Calculated properties

formula	symmetry	method	volume [Å³ per atom]	experiment
tetragonal AcCuSb2	I4/mmm, #139	DFT-PBEsol	25.8	-
cubic Bi3ScS6	Ia-3, #206	r²SCAN+rVV10	25.9	-
triclinic HgCd2ZnO4	P1, #1	DFT-r2SCAN	13.4	-
triclinic Mn3Hf(SeO3)8	P-1, #2	DFT-HSE06	15.5	-
cubic PtZn3	Pm-3m, #221	DFT-r2SCAN	14.0	-
sulvanite Cu3NbS4	P-43m	r²SCAN+rVV10	20.1	volume 20.80 Å³/atom (294 K, diffraction)
monoclinic CaLaTh2N4	P2/m, #10	DFT-r2SCAN	17.4	-
hexagonal HoRhBi	P-62m, #189	DFT-r2SCAN	21.9	-
tetragonal Ba3Cu2ScInO5Te2	I4mm, #107	DFT-HSE06	18.9	-
orthorhombic Sr3Sn5	Cmcm, #63	DFT-r2SCAN	31.8	volume 30.90 Å³/atom (diffraction)
rhombohedral Cs3Bi2Cu3O6	R-3m, #166	r²SCAN+rVV10	22.4	-
cubic Fe3Ge4As3	Im-3m, #229	DFT-r2SCAN	14.4	-
monoclinic Sc4NbC4	C2/m, #12	DFT-r2SCAN	13.8	-
hexagonal Ni3CuGaGe	P-6m2, #187	DFT-r2SCAN	11.7	-
monoclinic VSbO5	Cc, #9	r²SCAN+U	10.9	-
hexagonal Zr5TlB8Bi	P-6m2, #187	r²SCAN+rVV10	13.3	-
tetragonal Ti4Tc4Si7	I4/mmm, #139	DFT-r2SCAN	14.6	-
BeMoN2	P63mc	DFT-r2SCAN	8.8	-
monoclinic BiSbSiO5	P21, #4	DFT-r2SCAN	17.3	-
hexagonal CsIr2Al9	P6/mmm, #191	BEEF-vdW	20.0	-
triclinic HgVO3	P-1, #2	r²SCAN+rVV10	13.7	-
rhombohedral Ir2(SO4)3	R-3, #148	DFT-HSE06	12.7	-
rhombohedral Cd12Zn3InNTe15	R3m, #160	HSEsol	31.2	-
monoclinic K2Y2Sc10Ge3S12	C2/m, #12	DFT-r2SCAN	21.9	-